First-principles data

Within PET-OMat-S (machine-learned potential), CrPd4Au3 (I4/mmm, tetragonal) is found to have a volume of 16.1 Å³/atom.
TlHBr2 (I4/mcm, tetragonal) was studied in LDA, where its volume equals 24.7 Å³/atom.
Within r²SCAN, ScCo3B2 (P6/mmm) is found to have a volume of 10.0 Å³/atom. In experiments on it, the volume is 10.23 Å³/atom (diffraction).
Hf8Ru3Zn (P4/mmm) was studied in GGA-PBEsol, where its volume equals 18.3 Å³/atom.
WAlS4 (Cmmm, orthorhombic) was studied in r²SCAN, where its volume equals 19.0 Å³/atom.
UCoGa5 (P4/mmm, tetragonal) was studied in PET-OMat-S (machine-learned potential), where its volume equals 17.4 Å³/atom. In the lab, it shows a volume of 17.24 Å³/atom (diffraction).
Within r²SCAN+D3(BJ), Mo3S2Te4 (P3m1) (at 1.5 GPa) is found to have a volume of 22.5 Å³/atom.
Within r²SCAN+rVV10, B2 LaIn is found to have a volume of 30.6 Å³/atom.
MnAuF6 (R-3, rhombohedral) was studied in LDA, where its volume equals 11.3 Å³/atom.
Within MACE-MPA-0+D3(BJ) (machine-learned potential), Sb2Se2Te (R-3m, rhombohedral) (at p = 0.5 GPa) is found to have a volume of 27.5 Å³/atom. Measurements on Sb2Se2Te (R3m) at ambient pressure find a volume of 28.79 Å³/atom (diffraction).
Within SCAN+rVV10, Sn3Ge12C (P3m1, trigonal) is found to have a volume of 23.4 Å³/atom.
magnesium germanium phosphide (MgGeP2) (I-42d, tetragonal) was studied in HSE, where its volume equals 22.0 Å³/atom.
La2PdPtAu2Al4 (Amm2, orthorhombic) was studied in HSE, where its volume equals 20.4 Å³/atom.
Within GFN1-xTB (tight binding), NbW8 (I4/mmm, tetragonal) (under biaxial strain of +3% in the (001) plane) is found to have a volume of 17.3 Å³/atom.
HfMoZr4N6 (Pm, monoclinic) (+2.4% [001] uniaxial strain) was studied in r²SCAN+rVV10, where its volume equals 11.7 Å³/atom.
Within GGA-PBEsol, CoRuAs (F-43m) is found to have a volume of 14.0 Å³/atom.
Within GGA-PBEsol, ZrVO4 (P2/c, monoclinic) (spin-unpolarized) is found to have a volume of 10.2 Å³/atom.
hafnium oxysulfide (HfOS) (P2_13, cubic) (-3% [001] uniaxial strain) was studied in r²SCAN, where its volume equals 15.1 Å³/atom.
Within HSE, ZnSiPBi (Cc) is found to have a volume of 24.0 Å³/atom.
Within GFN1-xTB (tight binding), epsilon-dititanium nitride is found to have a volume of 12.3 Å³/atom. In the lab, it shows a volume of 12.37 Å³/atom (diffraction).
Sc2Hg3Sb4 (P-43m, cubic) (+1.2% [110] uniaxial strain) was studied in GGA-PBEsol, where its volume equals 31.1 Å³/atom.
MnMoFe2As4 (Pm, monoclinic) was studied in HSE, where its volume equals 16.2 Å³/atom.
D019 Ni3Sn was studied in OFR2, where its volume equals 12.4 Å³/atom. When Ni3Sn (P63/mmc) is measured, the volume is 12.89 Å³/atom (diffraction).
Within GGA-PBEsol, BaMoS4 (I41/a) (+2.4% biaxial strain in the (001) plane) is found to have a volume of 27.9 Å³/atom.